Simulation summary

Calculations on cubic PtCaH3 in Pm-3m with DFT-r2SCAN yield a V/N of 10 Å^3/atom.

Calculations on rhombohedral In3Cd in R-3m with DFT-r2SCAN yield a magnetic moment of 0.0 μB per atom.

With DFT-r2SCAN, we obtain for SbAsTe3 in P-3m1 (temperature: 300, doping: 18) an electron conductivity effective mass at n = 10¹⁸ cm⁻³ and 300 K of 0.14 m_e, an n-type Fermi surface complexity factor N_v*K* (10¹⁸ cm⁻³, 300 K) of 16.5, a peak thermoelectric power factor (PF) for electrons along the most favorable axis at 300 K with a constant relaxation time of 10 fs of 40.8 μW/(cm K²), a p-type conductivity effective mass (10¹⁸ cm⁻³, 300 K) of 0.37 m_e, a Fermi surface complexity factor at a hole concentration of 10¹⁸ cm⁻³ and 300 K of 3.3 and a (S²σ)_max for hole doping along the highest-PF axis (CRTA, τ = 10 fs, T = 300 K) of 12.3 μW/(cm K²).

Calculations on orthorhombic SnInNaO4 in Imma (temperature: 300) with PET-MAD, anharmonic (SCPH), static frequency at 300 K, on a structure that the potential relaxed and DFT didn't yield a static frequency of the lowest-lying zone-centre optic mode at 300 K by SCPH with a machine-learning interatomic potential of 84 cm^-1.

Calculations on rhombohedral Ag2GeMoO6 in R3 with DFT-r2SCAN yield a magnetic moment of 0.0 μB per atom.

Calculations on BaPtBi in P63/mmc with DFT-r2SCAN yield a density of 9.51 g/cm^3, a ΔE vs. competing phases of 11 meV atom⁻¹, a cohesive energy per atom of 4.21 eV/atom and a D(E_F) of 0.84 per eV per atom.

With DFT-r2SCAN, we obtain for CaMgAg in Pnma a V/N of 25 Å^3/atom.

With DFT-r2SCAN, we obtain for orthorhombic TiB in Cmcm a formation energy of -0.9 eV/atom. Measurements on TiB (orthorhombic, Pnma) find a formation enthalpy of -160.2 kJ/mol (298 K).

With DFT-r2SCAN, we obtain for Li5Ga4 in P-3m1 a magnetic moment of 0.0 μB per atom.

Calculations on tetragonal PdMgK2F6 in I4/mmm (no spin) with rev-vdW-DF2 yield a calculated E_gap of 1.1 eV.

With r²SCAN+rVV10, we obtain for K2SnGeSb2 in R3m a V/N of 34 Å^3/atom.

Calculations on cubic AlMo2Ti in Fm-3m with DFT-r2SCAN yield a density of 7.19 g/cm^3, a ΔE vs. competing phases of 331 meV atom⁻¹, a cohesive energy per atom of 4.86 eV/atom and a D(E_F) of 1.43 per eV per atom.

With DFT-PBEsol, we obtain for orthorhombic MoCaO3 in Imma a magnetic moment of 0.0 μB per atom.

With DFT-r2SCAN, we obtain for tetragonal ScSr2O3Cl in I4mm a density of 3.99 g/cm^3, a ΔE vs. competing phases of 88 meV atom⁻¹ and a cohesive energy per atom of 5.73 eV/atom.

With Boltzmann equation in r²SCAN, with Cu's mass set to 23, we obtain for delafossite YCuO2 in R-3m (temperature: 300, grain: 20, mass of: Cu, mass: 23.0) a relative coherence contribution to the lattice thermal conductivity at 300 K (BTE, r2SCAN, one element's mass changed) of 0.0 %, a 4-phonon to total scattering rate ratio τ_4ph⁻¹/τ_tot⁻¹ for heat-carrying modes with one element's mass rescaled (phonon BTE, r2SCAN, 300 K) of 16 %, a phonon mean free path at 50% cumulative lattice thermal conductivity at 300 K (BTE, r2SCAN, one element's mass changed) of 135.9 nm and a mean phonon thermal conductivity κ_ph for 20 nm grains at 300 K from the Boltzmann transport equation with r2SCAN force constants and an altered mass for one atomic species of 5.41 W/(m·K).

With GW (G₀W₀@r²SCAN), we obtain for alpha-ZrNCl in Pmmn a calculated E_gap of 3.1 eV. Experimentally, ZrNCl (R-3m) has a band gap of 2.5 eV.

With DFT-r2SCAN, we obtain for Ti3In5 in Cmmm a magnetic moment of 0.0 μB per atom.

Calculations on PbPo in Fm-3m with r²SCAN+rVV10 yield a bulk modulus B_0 of 42 GPa.

Calculations on orthorhombic CuLaTeSe in Pmmn with DFT-r2SCAN yield a magnetic moment of 0.0 μB per atom.

With DFT-r2SCAN, we obtain for orthorhombic BeZnCaN2 in Fmmm a V/N of 12 Å^3/atom.

With DFT-r2SCAN, we obtain for hexagonal TaTl3O4 in P63/m a magnetic moment of 0.0 μB per atom.

Calculations on ZrCuSiAs-type FeCaAsH with DFT-r2SCAN yield a magnetic moment of 0.0 μB per atom.

Calculations on KAcSn2O6 in I-42m with DFT-r2SCAN yield a V/N of 14 Å^3/atom.

With r²SCAN+rVV10, we obtain for tetragonal BiBaPo2Te in P4/nmm a density of 7.88 g/cm^3, a ΔE vs. competing phases of 22 meV atom⁻¹, a cohesive energy per atom of 3.32 eV/atom and a D(E_F) of 0.28 per eV per atom.

With DFT-r2SCAN, we obtain for orthorhombic Al2NiCa in Cmcm a minimum over directions of the r2SCAN phonon-limited resistivity ρ at 300 K of 11.43 uOhm cm, a r2SCAN electrical resistivity anisotropy ratio (max/min) of 2.48, a phonon contribution to the resistivity at 77 K (Ziman formula, r2SCAN meta-GGA) of 1.85 uOhm cm, a temperature coefficient of the phonon-limited resistivity at 300 K in r2SCAN of 0.382 % per K, a τ_Drude (300 K, r2SCAN) of 14.7 fs and an intraband plasma energy at the r2SCAN level of 4.67 eV.

Calculations on GaNHF in P3m1 with r²SCAN+rVV10 yield a sliding barrier ΔE_slide of 8.80 meV/Å^2 and a sliding energy barrier (higher value if there are two interlayer gaps) of 8.80 meV/Å^2.

Calculations on B20 SnRh with DFT-PBEsol yield a bulk resistivity at room temperature of 48 uOhm cm.

Calculations on InSiHS in Pmn21 with r²SCAN+rVV10 yield a V/N of 22 Å^3/atom.

Calculations on monoclinic CaB3C2N in C2 with DFT-HSE06 yield a magnetic moment of 0.0 μB per atom.

Calculations on rhombohedral Ba2B3S6Br in R-3c with DFT-HSE06 yield a V/N of 29 Å^3/atom.

Calculations on triclinic Si5B2O13 in P1 with r²SCAN, of the electrons alone, at long wavelengths yield a birefringence magnitude of 0.036 and an index of refraction of 1.501.

Calculations on Cs4Pd3Se2Br6 in C2/m with r²SCAN+rVV10 yield a V/N of 35 Å^3/atom.